Simulation summary

tetragonal NaFeS₂ [I4̄2d] by r2SCAN -> calculated electronic band gap 1.21 eV
Dy2NiCu3Si4 [P-4m2] by r2SCAN (remark: 4f levels left out) -> calculated electronic band gap 0.00 eV
SrPt2As2 [P21/c] by HSE06 -> calculated electronic band gap 0.62 eV [expt.: SrPt2As2 (CaBe2Ge2 type, P4/nmm): band gap = 0 eV (a metal, no gap)]
orthorhombic KSb [Pnma] by r2SCAN -> calculated electronic band gap 0.00 eV [expt.: KSb (P21/c): band gap = 0.9 eV]
monoclinic CsGaTe₂ [C2/c] by DD-RSH-CAM with spin-orbit coupling -> calculated electronic band gap 2.58 eV
tetragonal ZnPt₂S₃ [I4̄m2] by HSE06 -> calculated electronic band gap 2.22 eV
cubic Au₄Be₃ [I4̄3d] by r2SCAN -> calculated electronic band gap 0.00 eV
rhombohedral RbMg₃AuTe₄ [R3̄m] by HSEsol -> calculated electronic band gap 2.32 eV
monoclinic Ba₄Ca₂NdAgHf₈O₂₄ [Pm] by HSE06 (remark: 4f levels left out) -> calculated electronic band gap 5.34 eV
CsBa2GeO4F [I4/mcm] by G0W0 with spin-orbit coupling -> calculated electronic band gap 6.60 eV
tetragonal ScIn(PO₄)₂ [I4̄m2] by HSE06 -> calculated electronic band gap 5.96 eV
CoSn-type PtTl by r2SCAN -> calculated electronic band gap 0.00 eV
orthorhombic AuAlO₂ [Pna2₁] by HSE06 -> calculated electronic band gap 2.94 eV
LiMgAs [F-43m] by HSE06 -> calculated electronic band gap 2.12 eV
tetragonal LiTiPtIn [P4/nmm] by HSE06 -> calculated electronic band gap 0.00 eV
rhombohedral NH₄Cl [R3m] by HSE06 -> calculated electronic band gap 6.33 eV
monoclinic Pb₄Zr₃TiO₁₂ [P2₁] by HSE06 -> calculated electronic band gap 3.70 eV
rhombohedral B₁₂O₁₅N₂ [R32] by HSE06 -> calculated electronic band gap 6.76 eV
orthorhombic ordered Cd₀.₇₅Zn₀.₂₅S [Pmn2₁] by r2SCAN+rVV10 -> calculated electronic band gap 1.79 eV
double perovskite Sr₂DyTaO₆ by HSE06 (remark: 4f levels left out) -> calculated electronic band gap 5.48 eV
rhombohedral Sc₃VO₆ [R3̄] by r2SCAN+U -> calculated electronic band gap 1.39 eV
rhombohedral Li₂Cu₅S₅ [R3̄m] by r2SCAN -> calculated electronic band gap 0.00 eV
rhombohedral CsRhTe₂ [R3̄m] by HSE06 -> calculated electronic band gap 1.17 eV
cubic LiNbRhIn [F4̄3m] by r2SCAN -> calculated electronic band gap 0.75 eV
tetragonal WReB [P4/mbm] by r2SCAN -> calculated electronic band gap 0.00 eV
cubic YAlF₆ [Fm3̄m] by PBE0 -> calculated electronic band gap 10.34 eV
cubic NaBiTe₂ [Fd3̄m] by r2SCAN+rVV10 -> calculated electronic band gap 1.56 eV
TlPF6 [R-3] by HSE06 -> calculated electronic band gap 7.30 eV
PdSeS [P212121] by HSE06 -> calculated electronic band gap 0.81 eV [expt.: PdSeS (alloy, Pbca): band gap = 0.65 eV]
GaAsHCl [P3m1] by HSE06 -> calculated electronic band gap 2.23 eV
tetragonal Hf₂TiO₆ [I4₁/a] by HSE06 -> calculated electronic band gap 5.01 eV
orthorhombic MgSnN₂ [Pna2₁] by HSE06 -> calculated electronic band gap 2.30 eV [expt.: MgSnN2 (alloy, Fm-3m): band gap = 2.3 eV]